Formula  Symmetry  System  Functional  Remark  Result  expt.
Sc2MgGeO6  R3, No. 146  -  HSE06 hybrid DFT  doubtful  hole effective mass (harmonic mean over directions) 2.242 m₀  -
α-PbCsBr3  -  -  DFT (PBEsol)  -  hole effective mass (harmonic mean over directions) 0.135 m₀; GH 8.76 GPa; Young's modulus E in the Hill approximation 23.15 GPa; elastic modulus C11 51.82 GPa; elastic modulus C12 6.52 GPa  PbCsBr3 (Pnma): hole mass = 0.26 m_e (angle-resolved photoelectron spectroscopy), Young's modulus = 15.8 GPa
C5FeO5  C2/c, No. 15  +2.4% biaxial strain in (100), no Poisson relaxation  HSE06+D3  doubtful  hole effective mass (harmonic mean over directions) 7.371 m₀  -
LuMg2SbO6  R3, No. 146  -  DFT (PBEsol)  -  hole effective mass (harmonic mean over directions) 2.714 m₀; GH 84.57 GPa; Young's modulus E in the Hill approximation 214.4 GPa; elastic modulus C11 276.4 GPa; elastic modulus C12 113.8 GPa  -
LaAlP2O6  R-3m  -  r²SCAN+D4  doubtful  hole effective mass (harmonic mean over directions) 1.982 m₀  -
Sn2PbCa3O9  P-3m1, No. 164  -  r2SCAN meta-GGA  -  hole effective mass (harmonic mean over directions) 1.173 m₀  -
Li8TeSe3O16  P2, No. 3  -  DFT-LDA  doubtful  hole effective mass (harmonic mean over directions) 3.143 m₀  -
BiNbCa2O6  R3, No. 146  -  r2SCAN meta-GGA  -  hole effective mass (harmonic mean over directions) 1.254 m₀; median optical transition energy 6.802 eV  -
Zn4S2SeTe  Pm, No. 6  (001) in-plane biaxial strain of -1.6%  r2SCAN meta-GGA  -  hole effective mass (harmonic mean over directions) 0.334 m₀; total energy per atom referenced to zero strain 4.442 meV/atom; direction-averaged in-plane stress σip (positive for tension) -1.999 GPa  -
MgCaPF  P4/nmm, No. 129  -  r²SCAN+rVV10  doubtful  hole effective mass (harmonic mean over directions) 0.684 m₀  -
C2H8Cl2N4O2Zn  P-1, No. 2  -  DFT (PBEsol)  doubtful  hole effective mass (harmonic mean over directions) 5.303 m₀  -
TiMnF6  Fm-3m, No. 225  -1.5% biaxial strain in (111), no Poisson relaxation  DFT (PBEsol)  doubtful  hole effective mass (harmonic mean over directions) 1.320 m₀; total energy per atom referenced to zero strain 4.970 meV/atom  -
Zr2Hf2PtSe10  P3m1  -  r²SCAN+rVV10  -  hole effective mass (harmonic mean over directions) 0.862 m₀  -
SrPbPBr  R3m, No. 160  -  DFT (PBEsol)  -  hole effective mass (harmonic mean over directions) 0.703 m₀  -
TaNaO3  Pnma, No. 62  external pressure of 3 GPa  DFT (PBEsol)  doubtful  hole effective mass (harmonic mean over directions) 2.397 m₀  -
C4H8Cl2N8Zn  P21/c, No. 14  external pressure of 1.5 GPa  rVV10  -  hole effective mass (harmonic mean over directions) 7.178 m₀  -
C10H24Cu2N4O8  P-1, No. 2  -  r²SCAN+D3(BJ)  not the ground state; doubtful  hole effective mass (harmonic mean over directions) 3.448 m₀  -
Al2In3B3P8  P222, No. 16  (010) in-plane biaxial strain of +2%  MS2  -  hole effective mass (harmonic mean over directions) 0.295 m₀; total energy per atom referenced to zero strain 7.478 meV/atom; direction-averaged in-plane stress σip (positive for tension) 3.188 GPa  -
PbGe2Se2Te  P3m1, No. 156  -  r2SCAN meta-GGA  -  hole effective mass (harmonic mean over directions) 0.312 m₀  -
VInO4  I41/a, No. 88  -  rMS-RPBEl  -  hole effective mass (harmonic mean over directions) 1.856 m₀  -
HfZr2S2Se4  P3m1, No. 156  -  MS-PBEl  -  hole effective mass (harmonic mean over directions) 0.285 m₀  -
C10H8Br2Cl2N2Pd  P-1, No. 2  external pressure of 2 GPa  r²SCAN+D3(BJ)  doubtful  hole effective mass (harmonic mean over directions) 3.317 m₀  -
InAl3P4S12Se4  P1, No. 1  -  r2SCAN meta-GGA  -  hole effective mass (harmonic mean over directions) 0.993 m₀; median optical transition energy 6.306 eV  -
post-perovskite MgGeO3  Cmcm  +1% biaxial strain in the (001) plane  TASK  doubtful  hole effective mass (harmonic mean over directions) 1.636 m₀  -